With DFT-HSE06, we obtain for Zn3STe2 in No. 21 a cell length a of 4.243 Å, a b-axis length of 7.021 Å, a c lattice constant of 9.368 Å, a mass density of 5.753 g/cm3, an average nearest-neighbor distance ⟨dNN⟩ of 2.556 Å and a shortest S nearest-neighbour distance of 2.464 Å.

With DFT-HSE06, we obtain for Ga2Sr3As4 in No. 15 (biaxial ε∥ = -1.6%, (100) plane) a cell length a of 13.70 Å, a b-axis length of 10.36 Å, a c lattice constant of 6.719 Å, a mass density of 4.890 g/cm3, an average nearest-neighbor distance ⟨dNN⟩ of 2.667 Å and a shortest Ga nearest-neighbour distance of 2.458 Å. In the lab, unstrained Ga2Sr3As4 (C2/c) shows a density of 4.847 g/cm³ (single crystal, 200 K, calculated from X-ray cell).

With DFT-r2SCAN, we obtain for Au5AgSb in P4/mmm a cell length a of 4.088 Å, a c lattice constant of 8.254 Å, a mass density of 14.62 g/cm3, an average nearest-neighbor distance ⟨dNN⟩ of 2.879 Å, a shortest Sb nearest-neighbour distance of 2.875 Å and a d_max from Sb to its first coordination shell of 2.875 Å.

Calculations on inverse perovskite Sr3GeO in No. 62 (+1.2% [010] uniaxial strain) with DFT-r2SCAN yield a cell length a of 7.153 Å, a b-axis length of 10.25 Å, a c lattice constant of 7.119 Å, a mass density of 4.475 g/cm3, an average nearest-neighbor distance ⟨dNN⟩ of 2.696 Å and a shortest Sr nearest-neighbour distance of 2.563 Å. As measured, Sr3GeO (Pnma) has a = 7.15, b = 10.1, c = 7.13 Å (X-ray diffraction, on the paper's own axes).

Calculations on GaMn8 in No. 139 with DFT-r2SCAN yield a cell length a of 7.441 Å, a c lattice constant of 3.530 Å, a mass density of 8.651 g/cm3 and an average nearest-neighbor distance ⟨dNN⟩ of 2.355 Å.

With DFT-PBEsol, we obtain for titanium dioxide in No. 152 a cell length a of 5.699 Å, a c lattice constant of 6.260 Å, a mass density of 2.260 g/cm3 and an average nearest-neighbor distance ⟨dNN⟩ of 1.804 Å. Experiment gives TiO2 (phase not stated) a density of 4.17 g/cm³ (rhombic form).

Calculations on C12H12N2Te2 in P-1 (+3% uniaxial strain along [001]) with r2SCAN+D3(BJ) yield a cell length a of 6.776 Å, a b-axis length of 7.451 Å, a c lattice constant of 7.919 Å, a mass density of 2.287 g/cm3, an average nearest-neighbor distance ⟨dNN⟩ of 1.218 Å and a shortest N nearest-neighbour distance of 1.333 Å.

Calculations on tellurium in No. 221 (at 1.5 GPa) with DFT-r2SCAN yield a cell length a of 3.160 Å, a mass density of 6.712 g/cm3 and an average nearest-neighbor distance ⟨dNN⟩ of 3.160 Å. When Te (hexagonal (trigonal symmetry), P3121) at ambient pressure is measured, the density is 6.24 g/cm³ (298 K).

Calculations on calcite-type nickel carbonate (+2% [1-100] uniaxial strain) with DFT-r2SCAN (remark: not the ground state) yield a cell length a of 4.661 Å, a c lattice constant of 14.51 Å, a mass density of 4.388 g/cm3, an average nearest-neighbor distance ⟨dNN⟩ of 1.444 Å, a shortest Ni nearest-neighbour distance of 2.057 Å and a d_max from Ni to its first coordination shell of 2.089 Å. In the lab, unstrained NiCO3 (calcite type, R-3c) shows a = 4.598, c = 14.723 Å (299 K, X-ray diffraction). In the lab, unstrained NiCO3 (gaspeite, R-3c) shows a density of 4.388 g/cm³.

Calculations on FeN3O3Br in No. 186 with HSE06+D3 yield a cell length a of 7.370 Å, a c lattice constant of 6.253 Å, a mass density of 2.549 g/cm3 and an average nearest-neighbor distance ⟨dNN⟩ of 1.365 Å.

With DFT-r2SCAN, we obtain for Y2SeO6 in I-42m (-2% biaxial strain in the (110) plane) a cell length a of 4.024 Å, a c lattice constant of 14.64 Å, a mass density of 4.944 g/cm3, an average nearest-neighbor distance ⟨dNN⟩ of 1.908 Å, a shortest Y nearest-neighbour distance of 2.247 Å and a d_max from Y to its first coordination shell of 2.279 Å.

With DFT-r2SCAN, we obtain for Cu2BaO2 in No. 141 (biaxial ε∥ = +2%, (001) plane) a cell length a of 5.840 Å, a mass density of 5.834 g/cm3, an average nearest-neighbor distance ⟨dNN⟩ of 1.987 Å, a d_max from Ba to its first coordination shell of 2.923 Å and an out-of-plane strain ε⊥ for the (001) orientation of -1.636 %. Measurements on unstrained Cu2BaO2 (I41/amd) find a = 5.722, c = 10.064 Å (diffraction).

Calculations on Cs3SbBr6 in No. 225 with DFT-r2SCAN yield a cell length a of 12.31 Å, a mass density of 3.556 g/cm3 and an average nearest-neighbor distance ⟨dNN⟩ of 3.164 Å.

With DFT-PBEsol, we obtain for Ga2Al4N3As3 in P3m1 a cell length a of 3.544 Å, a c lattice constant of 17.85 Å, a mass density of 4.397 g/cm3, an average nearest-neighbor distance ⟨dNN⟩ of 2.082 Å, a shortest As nearest-neighbour distance of 2.327 Å and a d_max from As to its first coordination shell of 2.467 Å.

Calculations on TiPbAs2O8 in No. 12 with DFT-HSE06 yield a cell length a of 8.366 Å, a b-axis length of 5.466 Å, a c lattice constant of 7.500 Å, a mass density of 5.163 g/cm3, an average nearest-neighbor distance ⟨dNN⟩ of 1.773 Å and a conventional unit cell angle β of 92.17 °.

With r2SCAN+rVV10, we obtain for SnSb2Te4 in No. 166 (at 1.5 GPa) a cell length a of 4.303 Å, a c lattice constant of 41.15 Å, a mass density of 6.589 g/cm3, an average nearest-neighbor distance ⟨dNN⟩ of 3.042 Å, a shortest Sn nearest-neighbour distance of 3.108 Å and a d_max from Sn to its first coordination shell of 3.108 Å. Measurements on SnSb2Te4 (R-3m) at ambient pressure find a = 4.298, c = 41.43 Å (powder, synchrotron X-ray diffraction). Measurements on SnSb2Te4 (trigonal, R-3m) at ambient pressure find a density of 6.493 g/cm³ (calculated from lattice parameters).

Calculations on Ir2Co3Si5 in No. 12 (-1.6% [100] uniaxial strain) with DFT-r2SCAN yield a cell length a of 12.84 Å, a b-axis length of 3.643 Å, a c lattice constant of 5.338 Å, a mass density of 9.816 g/cm3, an average nearest-neighbor distance ⟨dNN⟩ of 2.315 Å and a shortest Ir nearest-neighbour distance of 2.363 Å.

Calculations on As4Te5 in P21/m with HSE06+D3 yield a cell length a of 8.011 Å, a b-axis length of 8.812 Å, a c lattice constant of 8.687 Å, a mass density of 5.194 g/cm3, an average nearest-neighbor distance ⟨dNN⟩ of 2.570 Å and a conventional unit cell angle β of 102.1 °.

With DFT-r2SCAN, we obtain for LuCoGa5 in P4/mmm (+0.8% uniaxial strain along [110]) a cell length a of 4.158 Å, a c lattice constant of 6.661 Å, a mass density of 8.400 g/cm3, an average nearest-neighbor distance ⟨dNN⟩ of 2.577 Å, a shortest Ga nearest-neighbour distance of 2.438 Å and a d_max from Ga to its first coordination shell of 2.955 Å. In the lab, unstrained LuCoGa5 (HoCoGa5-type tetragonal, P4/mmm) shows a = 4.184, c = 6.718 Å (single crystal).

Calculations on alpha-tin in No. 227 with DFT-r2SCAN yield a cell length a of 6.568 Å, a mass density of 5.565 g/cm3, an average nearest-neighbor distance ⟨dNN⟩ of 2.844 Å, a shortest Sn nearest-neighbour distance of 2.844 Å and a d_max from Sn to its first coordination shell of 2.844 Å. Experiment gives it a = 6.46 Å (diamond, gray tin) and a density of 5.75 g/cm³ (grey, diamond, 298 K).

With DFT-r2SCAN, we obtain for GaAuCa in No. 62 a cell length a of 7.312 Å, a b-axis length of 4.544 Å, a c lattice constant of 7.673 Å, a mass density of 7.992 g/cm3 and an average nearest-neighbor distance ⟨dNN⟩ of 2.786 Å. Experimentally, it has a = 7.282, b = 4.542, c = 7.733 Å (X-ray diffraction, on the paper's own axes).

Calculations on Na4UO5 in I4/m with DFT-r2SCAN yield a cell length a of 7.488 Å, a c lattice constant of 4.633 Å, a mass density of 5.241 g/cm3, an average nearest-neighbor distance ⟨dNN⟩ of 2.175 Å, a shortest O nearest-neighbour distance of 2.022 Å and a d_max from O to its first coordination shell of 2.391 Å. In the lab, Na4UO5 (I4/m) shows a = 7.557, c = 4.641 Å.

With DFT-HSE06, we obtain for AgCa2LiCl6 in No. 146 (at 1 GPa) a cell length a of 6.754 Å, a c lattice constant of 18.40 Å, a mass density of 2.793 g/cm3, an average nearest-neighbor distance ⟨dNN⟩ of 2.603 Å, a shortest Ag nearest-neighbour distance of 2.646 Å and a d_max from Ag to its first coordination shell of 2.938 Å.

Calculations on Ni5AgCo2 in No. 3 with DFT-r2SCAN yield a cell length a of 4.301 Å, a b-axis length of 5.157 Å, a c lattice constant of 4.326 Å, a mass density of 9.421 g/cm3, an average nearest-neighbor distance ⟨dNN⟩ of 2.457 Å and a conventional unit cell angle β of 107.4 °.